| formula | symmetry | functional | ΔHf [eV/atom] | measured |
|---|---|---|---|---|
| β-GaS | P63/mmc | rev-vdW-DF2 | -0.68 | formation enthalpy = -1.084 eV/atom (298.15 K) |
| SrZrO3 | Pnma | r²SCAN+D3 | -3.64 | formation enthalpy = -422.6 kcal/mol (298 K) |
| AsI3 | R-3, No. 148 | HSE06+D3 | -0.18 | formation enthalpy = -13.5 kcal/mol |
| CdI2-type MnI2 | - | PBE0 | -0.96 | formation enthalpy = -242.7 kJ/mol (298 K) |
| PrH2 | Fm-3m | RPBE | -0.53 | formation enthalpy = -47.4 kcal/mol (298 K) |
| GdCd4O(BO3)3 | Cm, No. 8 | HSEsol | -2.14 | - |
| LuSi | Cmcm, No. 63 | rVV10 | -0.69 | - |
| C15 LaPt2 | - | rev-vdW-DF2 | -1.10 | - |
| beta-SrCN2 | R-3m, No. 166 | DFT-HSE06 | -0.87 | SrCN2 (phase not stated): formation enthalpy = -0.786 eV/atom (298 K) |
| Cu3Mg(OH)6Cl2 | P-3m1 | DFT-PBE | -1.04 | - |
| CsAg5Te3 | P42/mnm | DFT-PBE | -0.30 | - |
| zinc-blende CdS | - | LAK | -0.93 | formation enthalpy = -147.6 kJ/mol (powder, 298 K, oxide melt drop solution calorimetry) |